Simulation summary

When yellow-phase CsSnI3 (Pnma) is calculated with PBEsol, the V/N is 42.7 A^3/atom. Experiment gives it a volume of 43.59 Å³/atom (300 K, diffraction). When beta-UO3 (P21, No. 4) is calculated with r2SCAN+D4, the V/N is 15.2 A^3/atom. When UO3 (Pm-3m) is measured, the volume is 17.82 Å³/atom (diffraction). When B1 FeO is calculated with vdW-DF3-opt2, the V/N is 9.6 A^3/atom. In the lab, it shows a volume of 10.12 Å³/atom (298 K, diffraction). We ran MS2 on C15 LaPt2 (Fd-3m) and found that its V/N is 19.3 A^3/atom. As measured, it has a volume of 19.63 Å³/atom (diffraction). We ran PBE on 3R-ZrCl2 (R3m, No. 160) and found that its V/N is 25.3 A^3/atom. In experiments on ZrCl2 (R3m), the volume is 21.33 Å³/atom (diffraction). We ran r2SCAN+D3 on Cs2CrO4 (Pnma, No. 62) and found that its V/N is 20.9 A^3/atom. Experimentally, it has a volume of 20.71 Å³/atom (diffraction). When NdB6 (Pm-3m) is calculated with r2SCAN, the V/N is 10.1 A^3/atom. In the lab, it shows a volume of 10.05 Å³/atom (diffraction). When LaCuOSe (P4/nmm, No. 129) is calculated with AM05, the V/N is 17.5 A^3/atom. As measured, it has a volume of 18.19 Å³/atom (diffraction). We ran BLYP on PbB4O7 (Pmn21, No. 31) and found that its V/N is 9.1 A^3/atom. In experiments on it, the volume is 8.58 Å³/atom (293 K, diffraction). We ran revPBE on L21 Pd2TiIn and found that its V/N is 17.1 A^3/atom. When spinel FeV2O4 is calculated with AM05, the V/N is 10.2 A^3/atom. As measured, it has a volume of 10.79 Å³/atom (diffraction). When Cs3Sb2I9 (P-3m1, No. 164) is calculated with LDA, the V/N is 41.6 A^3/atom. When Cs3Sb2I9 (P-3m1) is measured, the volume is 45.73 Å³/atom (diffraction).